We ran PBEsol interface line-up with HSE06 oxide band edges on the MoC/2.5 nm HfO2/0.7 nm SiO2 gate stack (cap plane: 2 Sc, contact plane: 1 Nb) and found that its effective work function is 4.47 eV.

When hexagonal AlB2N3 [No. 189] is calculated with HSE06+D3, the computed band gap is 4.00 eV.

We ran r2SCAN+U on monoclinic LiNi3O6 [No. 12] and found that its density is 4.65 g/cm³ and its energy above competing phases is 60 meV/atom.

We ran HSE on CuTe2Cl [P21/c] and found that its computed least direct gap is 1.58 eV.

We ran r2SCAN+rVV10 on TlTcO4Cl2 [I-4] and found that its volume is 23.1 Å³/atom.

We ran r2SCAN+rVV10 on LiNbO3-type ZnSnO3 [R3c] and found that its magnetic moment is 0.00 μB/atom.

When monoclinic PbZr3Si4O16 [No. 8] is calculated with r2SCAN+rVV10, the volume is 11.0 Å³/atom.

When a (0001)-oriented surface of trigonal K2BaPo2 [No. 164] is calculated with r2SCAN+rVV10, the surface energy is 0.19 J/m2.

When monoclinic CaAl2O4 [No. 11] (ion: Ca, by: vacancy, directions: 1) is calculated with r2SCAN (on a learned potential's structures, which DFT didn't relax again where its forces were small, with any size correction from that potential's own relaxations), the migration barrier for Ca by vacancies is 0.35 eV.

We ran VASP (RPBE) on Ir/Re/Ru(0001), 45 °C, 100 Pa (remark: counted from water less hydrogen) and found that its energy of adsorbed O is 1.52 eV.

We ran GGA-PBE on ThIr3B2 [P6/mmm] and found that its volume is 14.1 Å³/atom. Experiment gives it a volume of 13.84 Å³/atom (diffraction).

When the Pt3Sn overlayer on Pt(111) (−1% strain, 150 °C) is calculated with VASP (RPBE), the lowest exchange energy with the second layer is 0.35 eV, the desorption temperature is 343 K and the CO coverage is 0.25 ML.

When the (100) surface of Ba3GeO [Pnma] is calculated with r2SCAN+rVV10, the ionization potential is 1.80 eV.

When orthorhombic NiPdO4 [No. 43] is calculated with r2SCAN+rVV10, the volume is 9.4 Å³/atom.

We ran HSE on chalcopyrite-type CuPN2 and found that its formation energy is -0.26 eV/atom.

When KN3 [Pa-3] is calculated with r2SCAN+rVV10, the volume is 18.6 Å³/atom. In experiments on KN3 (I4/mcm), the volume is 16.62 Å³/atom (diffraction).